{"formula": "hexachlorobenzene (C6Cl6)", "xc": "r2SCAN+D3(BJ)-ATM", "formation energy from the elements [eV/atom]": -0.2, "lab value": "formation enthalpy -0.1102 eV/atom (298 K, quoted from CRC Handbook)"}
{"formula": "Rh2CoSb", "sg": "I4/mmm", "xc": "WC", "orbital moment of the most magnetic element [Bohr magnetons]": 0.142}
{"formula": "CI3F", "sg": "Pnma", "case": "at 1.5 GPa", "xc": "r2SCAN+rVV10", "remark": "doubtful", "hole conductivity effective mass (directional harmonic mean) [m0]": 0.939}
{"formula": "YScTe4", "sg": "C2/m", "xc": "mBEEF", "remark": "doubtful: it includes the strain energy of another functional's geometry", "energy relative to the ordered C2/c structure [meV per atom]": 2.720}
{"formula": "Zr2V3Cu", "sg": "R-3m", "xc": "PBEsol", "V/N [A^3/atom]": 16}
{"formula": "TaRuW2Mo2", "sg": "I4/mmm", "xc": "PET-OMat-S (machine-learned potential)", "Voigt–Reuss–Hill shear modulus [GPa]": 95.93, "VRH Young's modulus [GPa]": 255.3, "C11 [GPa]": 383.1, "C12 [GPa]": 182.8, "C13 [GPa]": 189.7, "C33 [GPa]": 371.0}
{"formula": "Li2CaMgBr6", "sg": "R3", "xc": "PBEsol", "C33 [GPa]": 47.10, "C44 [GPa]": 14.80, "Poisson's ratio νH in the Hill approximation": 0.295, "longitudinal sound velocity vl (polycrystalline) [km s⁻¹]": 3.517, "speed of sound (shear waves, polycrystal) [km s⁻¹]": 1.896, "elastic-constant Debye temperature TD [K]": 214.7}
{"formula": "Zr2Ta2NbFe", "sg": "C2/m", "xc": "WC", "remark": "doubtful: the average over energy may be far from the value at the Fermi level itself, and can even change the other way", "D(E) averaged from about 0.2 eV below to about 0.2 eV above EF [states/eV per atom]": 0.884}
{"formula": "MgSc2SnO6", "sg": "P-3m1", "xc": "GW (G0W0@HSE06)", "calculated minimum direct energy gap [eV]": 2.933, "50th-percentile optical transition energy [eV]": 10.35}
{"formula": "La2CoPtC", "sg": "P4/mmm", "xc": "PBEsol+DMFT", "largest paramagnetic-state d-shell local moment at long times [Bohr magnetons]": 0.273, "instantaneous d-shell moment (maximum over sites) [Bohr magnetons]": 1.502, "quasiparticle mass enhancement factor m*/mb": 1.237}
{"formula": "Cr8Ta", "sg": "I4/mmm", "xc": "MACE-MPA-0 (machine-learned potential)", "C44 [GPa]": 86.21, "Poisson's ratio νH in the Hill approximation": 0.294, "longitudinal sound velocity vl (polycrystalline) [km s⁻¹]": 6.521, "speed of sound (shear waves, polycrystal) [km s⁻¹]": 3.523, "elastic-constant Debye temperature TD [K]": 502.6}
{"formula": "RhSn4", "sg": "P3121", "case": "at 1 GPa", "xc": "HISS", "D(E) averaged from about 0.4 eV below to about 0.4 eV above EF [states/eV per atom]": 0.227}
{"formula": "Fe3Pt", "sg": "P2/m", "xc": "MVS", "magnetic moment [μB per atom]": 2.3, "lab value": "Fe3Pt (Cu3Au (L1_2) type, ordered, Pm-3m): saturation moment per atom 2.2 μB (extrapolated to 0 K, magnetization)"}
{"formula": "BaSr2Hg4", "sg": "Immm", "xc": "PBEsol", "remark": "without LO-TO splitting", "highest optical phonon frequency at Γ [cm⁻¹]": 117}
{"formula": "UAg2Si2", "sg": "P4/nmm", "xc": "PBEsol+SOC", "magnetic moment [μB per atom]": 0.4}
{"formula": "SnWSe4", "sg": "P2/m", "xc": "r2SCAN+rVV10", "D(E) averaged from about 0.2 eV below to about 0.2 eV above EF [states/eV per atom]": 0.323}
{"formula": "C5H5NS3", "sg": "P-1", "xc": "optPBE-vdW", "electron effective mass [m0]": 1.13}
{"formula": "C8H7NO2", "sg": "P21", "xc": "HSE06+D3(BJ)", "remark": "doubtful: it includes the strain energy of another functional's geometry", "formation energy from the elements [eV/atom]": -0.2}
{"formula": "Co5Pd2", "sg": "Immm", "case": "spins alternating (110) planes", "xc": "GAM", "D(E) averaged from about 0.4 eV below to about 0.4 eV above EF [states/eV per atom]": 1.581, "maximum atom-resolved spin moment [Bohr magnetons]": 1.834}
{"formula": "NaLaHf2O6", "sg": "P4/mmm", "xc": "SCAN", "remark": "doubtful", "electron effective mass [m0]": 0.62}
{"formula": "In2MoO6", "sg": "I-42m", "xc": "PBEsol", "lowest zone-centre optic mode frequency (negative when imaginary) [cm⁻¹]": 76.95}
{"formula": "ErTi2Ga4", "sg": "I4/mmm", "case": "(001)-plane biaxial strain: +1.5%", "xc": "PBEsol", "a [Å]": 6.797, "density ρ [g/cm^3]": 7.382, "average nearest-neighbor distance [Å]": 2.711, "lab value": "unstrained ErTi2Ga4 (YbMo2Al4 type, I4/mmm): density 7.32 g/cm³ (X-ray density, powder diffraction); unstrained ErTi2Ga4 (I4/mmm): a = 6.706, c = 5.47 Å (diffraction)"}
{"formula": "Pb2LiCuS2F2", "sg": "P-4m2", "case": "(001)-plane biaxial strain: -1.2%", "xc": "r2SCAN", "calculated band gap Eg [eV]": 1.4}
{"formula": "Ba2PtNiS6", "sg": "Fm-3m", "case": "at 3 GPa", "xc": "PBEsol", "D(E) averaged from about 0.2 eV below to about 0.2 eV above EF [states/eV per atom]": 1.050}
{"formula": "ordered Sn0.5Ge2Si0.5N4", "sg": "Pm", "case": "[100]–[010] shear strain: +3.6%", "xc": "HSE06@PBE", "calculated band gap Eg [eV]": 3.3}
{"formula": "Li6H2ClF3", "sg": "Cm", "xc": "HSE06", "formation energy from the elements [eV/atom]": -1.9}
{"formula": "Cu2AgSb", "sg": "P4/mmm", "xc": "HSE06", "lowest zone-centre optic mode frequency (negative when imaginary) [cm⁻¹]": 66.94}
{"formula": "Ba2CePuO6", "sg": "Fm-3m", "xc": "HISS", "calculated band gap Eg [eV]": 4.0}
{"formula": "parkerite-type Pd3Bi2Se2", "case": "+1.5% strain along the [001] axis, no transverse cell relaxation", "xc": "r2SCAN", "D(E) averaged from about 0.4 eV below to about 0.4 eV above EF [states/eV per atom]": 0.309, "strain energy Es [meV per atom]": 1.305, "σ (uniaxial, tension positive) [GPa]": 1.270}
{"formula": "Pd2NiSn", "sg": "P4/mmm", "xc": "HSE06", "remark": "without LO-TO splitting", "highest optical phonon frequency at Γ [cm⁻¹]": 217}
{"formula": "SiH4", "sg": "I-43m", "case": "(111)-plane biaxial strain: -0.8%", "xc": "MACE-MPA-0+D3(BJ) (machine-learned potential)", "strain energy Es [meV per atom]": 0.059, "average in-plane stress (σxx + σyy)/2 (tensile > 0) [GPa]": -0.098}
{"formula": "Nb2Co3Cu", "sg": "R-3m", "xc": "PBEsol", "C33 [GPa]": 412.1, "C44 [GPa]": 90.83, "Poisson's ratio νH in the Hill approximation": 0.303, "longitudinal sound velocity vl (polycrystalline) [km s⁻¹]": 6.422, "speed of sound (shear waves, polycrystal) [km s⁻¹]": 3.416, "elastic-constant Debye temperature TD [K]": 489.8}